Compound, Symmetry, Case, Theory, Remark, Result, experiment
TiS2, P-3m1, -, DFT (LDA), doubtful, density of states within about 0.2 eV of the Fermi level 0.206 states/eV per atom, -
TiZrHf2O8, "Pmm2, No. 25", "nitrogen incorporated on the oxygen sublattice (NO) (site 2 of 6), substituted fraction x = 1/16", PW91, -, substitution energy 4.90 eV, -
brucite H2MgO2, -, "two-dimensional structure, layer count 1", r2SCAN+rVV10, -, height between the outermost atoms 3.972 Å; lattice constant a 3.128 Å, -
FeB-type zirconium monogermanide, -, "(001)-oriented surface, thickness t = 10.8 Å", DFT-PBE, -, mean distance to the nearest neighbour 2.725 Å; distance between the film's outermost nuclei 9.276 Å; shortest distance between two atoms 2.646 Å, -
chalcopyrite silver gallium sulfide, "I-42d, No. 122", "(110)-oriented surface, thickness t = 18.0 Å", DFT-r2SCAN, -, mean distance to the nearest neighbour 2.326 Å; distance between the film's outermost nuclei 17.33 Å; shortest distance between two atoms 2.160 Å, -
tetragonal iron telluride, "P4/nmm, No. 129", "two-dimensional structure, number of layers: 3", optB88-vdW, -, work function 4.37 eV, "FeTe (P4/nmm): work function = 4.43 eV (film, 10 layers, (001) face, UPS)"
Cs2CdClF3, Immm, -, PBE0@PBE, -, calculated band gap 5.98 eV, -
LiCoPO4, I-4, "(100) surface, 9.5 Å film", DFT-PBEsol, -, ionization potential 5.66 eV, -
CaF2-type In2Au, -, "silver incorporated on the gold sublattice (AgAu), substituted fraction x = 1/8", DFT-PBE, -, substitution energy 0.66 eV, -
CrWSi4, "C2/m, No. 12", -, r2SCAN+rVV10, -, calculated band gap 0.00 eV, -
Al3GaZn3Mg3O12, "Cm, No. 8", -, DFT-PBE, -, density 4.201 g/cm³; mean distance to the nearest neighbour 1.942 Å; lattice constant a 27.74 Å; lattice constant b 3.187 Å; lattice constant c 5.482 Å; β of the conventional cell 93.83 °, -
Zn4MgO5, "R3m, No. 160", "neutral vacancy on the oxygen sublattice (VO) (site 4 of 5), cell size N_atoms = 30", HSE06@PBE, -, calculated widest gap near the Fermi level 2.192 eV; calculated gap between filled and empty levels 2.192 eV, "Zn0.8Mg0.2O (alloy, wurtzite, P63mc): optical gap = 3.75 eV (film, 300 K, nominal composition, Mg fraction 0.1725 by EDX, Tauc plot of absorption)"
CuTiO2, R-3m, "(11-20) surface, 8.7 Å film", rev-vdW-DF2, -, density of states within about 0.2 eV of the Fermi level 0.523 states/eV per atom, -
3R-molybdenum disulfide, -, "two-dimensional structure, layer count 1", PBE+D2, -, electron affinity 4.13 eV, MoS2 (P63/mmc): electron affinity = 4 eV
NbS2I2, -, "tellurium incorporated on the iodine sublattice (TeI) in a sheet, x_Te = 8.33%", DFT-r2SCAN, -, net spin moment of the cell 1 μB; largest spin moment on one atom 0.409 μB, -
TaSTe, "I-4m2, No. 119", -, PET-OMAD-S (machine-learned potential), doubtful, volume 23.5 Å³ per atom, -
Ge3STe2, "Cm, No. 8", -, DFT-PBEsol, -, transverse speed of sound in a polycrystal 2.316 km/s; elastic Debye temperature 265.4 K, -
NbTiO4, "I-4m2, No. 119", -, DFT-PBEsol, -, density 4.670 g/cm³; mean distance to the nearest neighbour 1.988 Å; lattice constant a 3.902 Å; lattice constant c 9.563 Å; mean distance from Nb to its 6 nearest neighbours 1.996 Å, -
dhcp aluminum, -, "neutral aluminum vacancy (VAl) (site 2 of 2), cell size N_atoms = 48", AM05, doubtful, density of states within about 0.4 eV of the Fermi level 0.412 states/eV per atom, -
GaTiSb, "Fdd2, No. 43", -, PET-OMat-S (machine-learned potential), without LO-TO splitting, highest zone-center phonon frequency 256 cm⁻¹, -
Co2Ir, "Immm, No. 71", "(100)-oriented surface, thickness t = 5.1 Å", DFT-PBEsol, doubtful, work function 4.85 eV, -
Zn3Cd3S4Se2, "P3m1, No. 156", -, DFT-PBE, -, lattice constant a 4.081 Å; lattice constant c 20.14 Å; density 4.686 g/cm³; mean distance to the nearest neighbour 2.457 Å; mean distance from Zn to its 4 nearest neighbours 2.461 Å, -
WTi, "Cmmm, No. 65", "hafnium incorporated on the titanium sublattice (HfTi), substituted fraction x = 1/16", DFT-r2SCAN, doubtful: it includes the strain energy of another functional's geometry, substitution energy 0.47 eV, -
Au2Li7N3, "R-3m, No. 166", -, PET-MAD-S 1.6 (machine-learned potential), -, elastic constant C44 25.48 GPa, -